Simulation summary

Compound & Space group & System & Theory & Remark & Result & lab value \\
\hline
polar orthorhombic HfO$_{2}$ & Pca2$_{1}$, no. 29 & +1% (001) biaxial strain & GGA-PBEsol & - & low-frequency dielectric constant 22 & HfO2 (orthorhombic ferroelectric, Pca21): static permittivity = 30 (approximate value, polycrystalline film) \\
Ta & Im$\bar{3}$m, no. 229 & +1% (001) biaxial strain & spline MEAM (force field) & - & strain energy 2.944 meV per atom; mean in-plane stress σ$_{∥}$ (positive = tensile) 2.511 GPa & - \\
SSeW & P$\bar{3}$m1, no. 164 & +2.4% equibiaxial strain in (0001), other strain components zero & GW (G₀W₀@PBE) & doubtful & calculated VBM–CBM gap 1.8 eV & SSeW (P3m1): optical gap = 1.84 eV (film, 1 layer, photoluminescence band centre) \\
Ni$_{2}$SSe & P$\bar{6}$m2, no. 187 & pressure: 3 GPa & GGA-PBEsol & - & minimum optical phonon frequency ω$_{min}$ at the Γ point (imaginary modes negative) 103.8 1/cm & - \\
O$_{4}$SiSn & Cmmm, no. 65 & - & r²SCAN & - & calculated minimum direct band gap 3.234 eV & - \\
Ag2TaSbO6 & R-3 & - & GGA-PBE & - & cell length a 5.557 Å; c-axis lattice parameter 13.84 Å; mass density 8.271 g cm⁻³; average nearest-neighbor distance ⟨d$_{NN}$⟩ 2.089 Å & - \\
moissanite-6H (CSi) & - & - & revPBE & - & calculated VBM–CBM gap 2.0 eV & band gap = 3.0 eV (6H, 300 K) \\
AsGePPb & R3m, no. 160 & - & DFT-LDA & - & atomic volume 28 Å³ per atom & - \\
SnGeO4 & P-421m & +1.12% shear strain between [100] and [001] & PBE+D3 & - & strain energy 0.409 meV per atom; shear stress 1.026 GPa & - \\
demicheleite-(I) (BiSI) & Pnma & +3% uniaxial strain along [010] & PBE+D3(BJ) & - & atomic volume 30 Å³ per atom & unstrained BiSI (Pnma): volume = 29.62 Å³/atom (diffraction) \\
SiSn & Cm & +0.75% uniaxial strain along [010] & SevenNet-0 (machine-learned potential) & - & strain energy 0.170 meV per atom; axial stress under uniaxial loading (tensile positive) 0.268 GPa & - \\
alpha-B$_{6}$O & - & -1.5% uniaxial deformation along [0001] & GGA-PBEsol & - & strain energy 2.455 meV per atom; axial stress under uniaxial loading (tensile positive) -7.022 GPa & - \\
DyFePd & Pnma, no. 62 & - & GGA-PBE & - & cell length a 7.020 Å; b 4.295 Å; c-axis lattice parameter 7.605 Å & - \\
LiMnS$_{2}$ & C2/m, no. 12 & - & r²SCAN & not the ground state & total magnetic moment per atom 0.0 μ_B/atom & - \\
NiPS$_{3}$ & C2/m, no. 12 & +1.5% (001) biaxial strain & LDA+U & - & total magnetic moment per atom 0.0 μ_B/atom & - \\
Hf$_{3}$N$_{7}$Ti$_{4}$ & R$\bar{3}$m, no. 166 & pressure: 8 GPa & GGA-PBE & - & density of states within about 0.4 eV of the Fermi energy 0.369 states/eV per atom & - \\
Al$_{2}$Ga$_{2}$InSb$_{5}$ & R3m, no. 160 & - & GGA-PBEsol & - & atomic volume 30 Å³ per atom & - \\
Mg3Zn3W2N8 & Pm & - & SevenNet-l3i5 (machine-learned potential) & - & atomic volume 13 Å³ per atom & - \\
Al$_{5}$BSb$_{6}$ & P3m1, no. 156 & - & DFT-LDA & - & atomic volume 27 Å³ per atom & - \\
Fe$_{2}$Mn$_{3}$O$_{18}$V$_{4}$ & P$\bar{1}$, no. 2 & - & PBE+U & - & ΔH$_{f}$ -2.0 eV per atom & - \\
InAl3As4 & P2/m & at 5 GPa & rev-vdW-DF2 & - & density of states within about 0.2 eV of the Fermi energy 0.283 states/eV per atom & - \\
TaNbTe4 & - & sheet & BLYP & - & vacuum work function 4.6 eV & - \\
H$_{7}$ReSr$_{3}$ & P6$_{3}$/mmc, no. 194 & - & PET-OMAD-S+D3(BJ) (machine-learned potential) & - & ΔH$_{f}$ -0.5 eV per atom & - \\
LaAlTa2S8 & Cm & -3% biaxial strain in the (001) plane & PET-OMat-S (machine-learned potential) & - & strain energy 13.36 meV per atom; mean in-plane stress σ$_{∥}$ (positive = tensile) -2.901 GPa & - \\